DFT results

ordered In$_{0.8}$Al$_{0.2}$P$_{0.4}$Sb$_{0.6}$ (R3m); PET-OMAD-S (machine-learned potential) (remark: without LO-TO splitting); highest-frequency Γ mode without LO–TO splitting 411 1/cm
Hf$_2$GeN (P6$_3$/mmc), (0001) biaxial strain, ε = -1.2%; SevenNet-l3i5 (machine-learned potential) (remark: without LO-TO splitting); highest-frequency Γ mode without LO–TO splitting 418 1/cm
WAs$_2$ (tungsten diarsenide) (C2/m), under uniaxial strain of +3% in the [010] direction, other dimensions fixed; PET-OMat-S (machine-learned potential) (remark: without LO-TO splitting); highest-frequency Γ mode without LO–TO splitting 273 1/cm
CaAuP (P63/mmc); PBEsol (remark: without LO-TO splitting); highest-frequency Γ mode without LO–TO splitting 256 1/cm
SrC$_2$ (strontium dicarbide) (C2/m); r2SCAN (remark: without LO-TO splitting); highest-frequency Γ mode without LO–TO splitting 1920 1/cm [expt.: SrC2 (I4/mmm): highest zone-centre phonon = 1850 cm⁻¹ (powder)]
ruthenium platinum nickel silicide RuPtNiSi₃ (R3m); PET-OMat-S (machine-learned potential) (remark: without LO-TO splitting); highest-frequency Γ mode without LO–TO splitting 390 1/cm
Co$_5$Ni intermetallic (P4/mmm); SevenNet-0 (machine-learned potential) (remark: without LO-TO splitting); highest-frequency Γ mode without LO–TO splitting 283 1/cm
NbFeCoSi (niobium iron cobalt silicide) (F$\bar{4}$3m); BEEF-vdW (remark: without LO-TO splitting); highest-frequency Γ mode without LO–TO splitting 288 1/cm
FePtNi (I4mm), +2.4% biaxial strain in the (110) plane; PBEsol (remark: without LO-TO splitting); highest-frequency Γ mode without LO–TO splitting 273 1/cm
TiVMoRu (F-43m); MACE-MPA-0 (machine-learned potential) (remark: without LO-TO splitting); highest-frequency Γ mode without LO–TO splitting 242 1/cm
double perovskite LiLa$_2$NbO$_6$, shear strain of +3% between the [001] and [010] directions; HSE06 (remark: without LO-TO splitting); highest-frequency Γ mode without LO–TO splitting 733 1/cm
SrZrSi$_2$O$_7$ (C2), (001) biaxial strain, ε = +1%; PBEsol (remark: without LO-TO splitting); highest-frequency Γ mode without LO–TO splitting 949 1/cm
ZrAuAl intermetallic (P6$_3$/mmc), +3% uniaxial deformation along [11$\bar{2}$0]; HSE06 (remark: without LO-TO splitting); highest-frequency Γ mode without LO–TO splitting 324 1/cm
Ruddlesden-Popper Ba$_2$ZrO$_4$; PBEsol (remark: without LO-TO splitting); highest-frequency Γ mode without LO–TO splitting 531 1/cm
ordered CoAlSi$_{0.5}$Ge$_{0.5}$ (Imma); r2SCAN (remark: without LO-TO splitting); highest-frequency Γ mode without LO–TO splitting 423 1/cm
ordered ScP$_{0.25}$As$_{0.75}$ (Cmmm), under uniaxial strain of +3% in the [010] direction, other dimensions fixed; PET-OMat-S (machine-learned potential) (remark: without LO-TO splitting); highest-frequency Γ mode without LO–TO splitting 280 1/cm
RbCsMgBrCl$_3$ (I4mm), (001) biaxial strain, ε = +1%; PET-OMAD-S (machine-learned potential) (remark: without LO-TO splitting); highest-frequency Γ mode without LO–TO splitting 270 1/cm
BaIn$_2$ intermetallic (Imma), (001) biaxial strain, ε = +1.5%; HSE06 (remark: without LO-TO splitting); highest-frequency Γ mode without LO–TO splitting 139 1/cm
MgSnBr$_6$ (magnesium tin bromide) (R$\bar{3}$), (0001) biaxial strain, ε = +1.5%; r2SCAN (remark: without LO-TO splitting); highest-frequency Γ mode without LO–TO splitting 218 1/cm
Ca$_6$ZrS$_8$ (calcium zirconium sulfide) (Fm$\bar{3}$m); r2SCAN (remark: without LO-TO splitting); highest-frequency Γ mode without LO–TO splitting 304 1/cm
Pb5Se3Te2 (R3m); MACE-MPA-0 (machine-learned potential) (remark: without LO-TO splitting); highest-frequency Γ mode without LO–TO splitting 146 1/cm
AlCo$_3$Pt$_2$ intermetallic (P2/m), same cell size and shape as FeCo$_3$Pt$_2$; r2SCAN (remark: doubtful: the cells may differ in a second way, such as a distortion that only some of them made, so their differences needn't come from the stated change; without LO-TO splitting); highest-frequency Γ mode without LO–TO splitting 393 1/cm
Zn$_2$Al$_2$O$_5$ (zinc aluminum oxide) (Ima2); SevenNet-l3i5 (machine-learned potential) (remark: without LO-TO splitting); highest-frequency Γ mode without LO–TO splitting 783 1/cm
CdZn2S2Se (C222), +1.5% biaxial strain in the (001) plane, other dimensions held; Stillinger-Weber (force field) (remark: doubtful: it relaxed to a cell whose proportions differ from the given one's by over 8%; without LO-TO splitting); highest-frequency Γ mode without LO–TO splitting 377 1/cm